Computed values

Experiment gives CdS (P63mc) at ambient pressure a volume of 25.12 Å³/atom (diffraction). We ran PBEsol on wurtzite CdS [P63mc] (at 4 GPa) and found that its average volume per atom is 23 A^3/atom.
When MgGa$_{2}$S$_{2}$Se$_{2}$ [C2] is calculated with HSE06@PBE, the calculated direct gap E$_{g}$,dir is 3.234 eV.
We ran r2SCAN on PbSnCl$_{6}$ [Pmma] (remark: doubtful: it includes the strain energy of another functional's geometry) and found that its E$_{f}$ is -0.9 eV per atom.
We ran HSE06 on a 2D sheet of PtAsF (ΔL/L$_{0}$ = +3% along the in-plane direction orthogonal to a shortest lattice vector, other dimensions clamped) and found that its calculated band-gap energy is 2.6 eV.
When ordered Hf$_{0.25}$Zr$_{0.75}$Si [Pmm2] is calculated with PET-OMAD-S (machine-learned potential), the average volume per atom is 18 A^3/atom.
We ran bond-order (force field) on wurtzite ZnTe [P63mc] (+2.4% biaxial strain in the (0001) plane) and found that its E$_{strain}$ is 8.904 meV/atom and its ⟨σ$_{∥}$⟩ (tension positive) is 2.050 GPa.
When BaCaHfTiO6 [I-4] (-4.5% biaxial strain in the (001) plane, other dimensions held) is calculated with MACE-MPA-0 (machine-learned potential), the E$_{strain}$ is 67.68 meV/atom and the ⟨σ$_{∥}$⟩ (tension positive) is -20.30 GPa.
We ran r2SCAN on ordered Sn$_{0.0625}$Ge$_{0.1875}$Si$_{0.75}$ [R3m] (+1.5% equibiaxial strain in (0001), other strain components zero) and found that its mean distance to the closest neighbouring atom is 2.395 angstrom, its min. Ge–1NN distance is 2.417 angstrom and its distance from germanium to the furthest atom in its first coordination sphere is 2.431 angstrom.
We ran PBE on Hf$_{5}$CP$_{4}$ [R$\bar{3}$m] and found that its average volume per atom is 17 A^3/atom.
When lead(II) zirconate [P4mm] (+2.4% (100) biaxial strain) is calculated with r2SCAN (remark: doubtful), the orientationally averaged effective hole mass (harmonic average) is 0.614 m_e.
When rhombohedral barium metatitanate (+1.5% (0001) biaxial strain) is calculated with WC (remark: doubtful: the result may have an error that comes from the set-up or the analysis), the orientationally averaged effective hole mass (harmonic average) is 1.308 m_e.
We ran AM05 on Pt$_{8}$In$_{2}$Se [P4/mmm] and found that its electronic density of states near the Fermi level (within about 0.4 eV) is 0.430 states/eV per atom.